Calculated properties

MgSiN2 [P3m1] by HSE06 → theoretical band gap 2.8 eV; vs measured: MgSiN2 (Pna21): band gap = 5.6 eV (X-ray emission and absorption)
Ta3MnLi2O8 [#160], +1% strain applied along the [0001] axis by rSCAN → theoretical band gap 0.0 eV
Al3ScN4 [#156], pressurized to 4 GPa by HSE06 → theoretical band gap 4.4 eV
Sb2S3, sheet, +1.5% biaxial strain in its plane by HSE06@PBE → theoretical band gap 1.7 eV
W6Ta [#69] by LDA → theoretical band gap 0.0 eV
SrPbTi2O6 [P4/mmm] by r2SCAN → theoretical band gap 2.2 eV; vs measured: Pb0.5Sr0.5TiO3 (alloy): optical gap = 3.55 eV (film)
Li7NbO6 [R3], +1% biaxial strain in the (10-10) plane by HSE06@PBE → theoretical band gap 5.8 eV
K2NiF4-type SnSr2O4 [#139], (100) biaxial strain, ε = -2% by PBEsol → theoretical band gap 3.1 eV; vs measured: unstrained SnSr2O4 (Cmce): optical gap = 4.6 eV (roughly, at an unstated temperature, by optical absorption)
LiCuO [I4/mmm] by HSE06+D3(BJ) → theoretical band gap 2.3 eV
MnS2 [Pnnm], +1.5% uniaxial strain along [100] by PBE → theoretical band gap 0.0 eV; vs measured: unstrained MnS2 (Pa-3): band gap = 2.0 eV (approximate value quoted from Zhou et al.)
MoWSeTe3 [#156], (0001) biaxial strain, ε = -0.5% by GW (G0W0 from PBEsol) → theoretical band gap 1.0 eV
half-Heusler BiCoZr, -0.5% strain applied along the [001] axis by PBEsol → theoretical band gap 1.0 eV
α-Al2O3 [R-3c] by GW (G0W0 from PBEsol) → theoretical band gap 8.8 eV; vs measured: band gap = 9.0 eV (sapphire, 300 K)
ScTaO4 [P-4m2], on the lattice of LuTaO4 by GW (G0W0 from PBE) → theoretical band gap 4.0 eV
Ag3CsO2 [#164] by r2SCAN+rVV10 → theoretical band gap 1.6 eV
C [Ia-3] by PBE0@PBE → theoretical band gap 4.3 eV; vs measured: C (diamond): band gap = 5.5 eV (indirect, CVD diamond, EELS)
Sc2GaAl2Sb5 [Cm], Cm order with 50% unlike pairs by PBEsol → theoretical band gap 0.7 eV
Al2YLaO6 [#121], +1.6% biaxial strain in (001), no Poisson relaxation by PBEsol → theoretical band gap 3.7 eV
cubic ZnS, (001) biaxial strain, ε = -2% by PBE → theoretical band gap 2.4 eV; vs measured: unstrained ZnS (zinc blende, F-43m): band gap = 3.68 eV (direct, bulk)
defect chalcopyrite Ga2CdSe4 [#82] by HSE06@PBE → theoretical band gap 2.3 eV; vs measured: band gap = 2.43 eV (defect chalcopyrite, 298 K)
In2CuCo [#187], pressurized to 3 GPa by PW91 → theoretical band gap 0.0 eV
Sc2Ge2Te5 [#164], (0001) biaxial strain, ε = -1.5% by rev-vdW-DF2 → theoretical band gap 0.5 eV
Na3SbO4 [#218], (111) biaxial strain, ε = -2% by HSE06@PBE → theoretical band gap 4.1 eV
zincblende SiC, +3% biaxial strain in (110), no Poisson relaxation by GFN1-xTB (tight binding) → theoretical band gap 1.9 eV; vs measured: unstrained SiC (3C, F-43m): band gap = 2.2 eV (bulk)
monoclinic WO3 [#14], -0.8% strain applied along the [001] axis by HSE06@PBE (remark: doubtful: the cells may differ in a second way, such as a distortion that only some of them made, so their differences needn't come from the stated change) → theoretical band gap 3.0 eV; vs measured: unstrained WO3 (monoclinic, P21/c): band gap = 2.8 eV
Li2Si2O5 [#37] by PBE+D3(BJ) → theoretical band gap 5.3 eV
NiSbTe4 [#10], -1.6% strain applied along the [100] axis by LDA → theoretical band gap 0.0 eV
SnTiS4 [#82], -1.5% strain applied along the [001] axis by GW (G0W0 from PBE) → theoretical band gap 2.1 eV
CuCsBr3 [#20], (010) biaxial strain, ε = -0.5% by PBE → theoretical band gap 0.3 eV; vs measured: unstrained CuCsBr3 (orthorhombic, face-sharing octahedral dimers, C2221): band gap = 1.8 eV (powder, 300 K, diffuse reflectance UV-Vis)
AlScN2 [#156] by GW (G0W0 from PBE) → theoretical band gap 4.5 eV
α-MgLiP, +1% strain applied along the [110] axis by r2SCAN → theoretical band gap 1.9 eV; vs measured: unstrained MgLiP (cubic MgAgAs type (C1b, half-Heusler), F-43m): band gap = 2.3 eV (powder, 300 K, UV-Vis diffuse reflectance)
Bi2RuFeO6 [C2/m], at 1.5 GPa by r2SCAN+rVV10 → theoretical band gap 0.0 eV